Computed values

Within PET-OMat-S (machine-learned potential), CrNbO4 (space group Cmmm) is found to have a shear modulus (Hill average) of 82.13 GPa, a Young's modulus (Hill average) of 216.2 GPa, a Poisson's ratio (Hill average) of 0.316, a longitudinal speed of sound in a polycrystal of 7.756 km/s, a transverse speed of sound in a polycrystal of 4.023 km/s and an elastic Debye temperature of 595.8 K. Experiment gives CrNbO4 (alloy, P42/mnm) a shear modulus of 100 GPa and a Young's modulus of 253 GPa. Within PET-OMat-S (machine-learned potential), Sn2Ru3La (space group P6/mmm, hexagonal) is found to have a shear modulus (Hill average) of 54.59 GPa, a Young's modulus (Hill average) of 144.0 GPa, an elastic constant C11 of 175.6 GPa, an elastic constant C12 of 97.44 GPa, an elastic constant C13 of 102.2 GPa and an elastic constant C33 of 260.6 GPa. Ga2Sc3N5 (space group C2/m, monoclinic) was studied in PET-OMAD-S (machine-learned potential), where its shear modulus (Hill average) equals 128.7 GPa and its Young's modulus (Hill average) equals 320.4 GPa. MnCrB8 (space group C2/m, monoclinic) was studied in PET-OMat-S (machine-learned potential), where its shear modulus (Hill average) equals 224.8 GPa, its Young's modulus (Hill average) equals 527.6 GPa, its Poisson's ratio (Hill average) equals 0.174, its longitudinal speed of sound in a polycrystal equals 11.40 km/s, its transverse speed of sound in a polycrystal equals 7.166 km/s and its elastic Debye temperature equals 1209 K. Within SevenNet-l3i5 (machine-learned potential), Mn3Co2Ni (space group P4/mmm) is found to have a shear modulus (Hill average) of 81.25 GPa, a Young's modulus (Hill average) of 181.4 GPa, an elastic constant C11 of 142.5 GPa, an elastic constant C12 of 50.31 GPa, an elastic constant C13 of 48.87 GPa and an elastic constant C33 of 129.1 GPa. Zn3Mg4O7 (space group Imm2, orthorhombic) was studied in MACE-MPA-0+D3(BJ) (machine-learned potential), where its shear modulus (Hill average) equals 93.94 GPa, its Young's modulus (Hill average) equals 238.0 GPa, its Poisson's ratio (Hill average) equals 0.267, its longitudinal speed of sound in a polycrystal equals 7.686 km/s, its transverse speed of sound in a polycrystal equals 4.333 km/s and its elastic Debye temperature equals 675.0 K. Within GGA-PBE, La2CdS4 (space group Fd-3m) is found to have a shear modulus (Hill average) of 18.38 GPa, a Young's modulus (Hill average) of 49.43 GPa, an elastic constant C11 of 73.91 GPa, an elastic constant C12 of 42.72 GPa and an elastic constant C44 of 20.51 GPa. AgCu2Al (space group P-6m2) was studied in EAM (force field), where its shear modulus (Hill average) equals 27.89 GPa, its Young's modulus (Hill average) equals 76.84 GPa, its elastic constant C11 equals 157.2 GPa, its elastic constant C12 equals 101.8 GPa, its elastic constant C13 equals 73.63 GPa and its elastic constant C33 equals 137.9 GPa.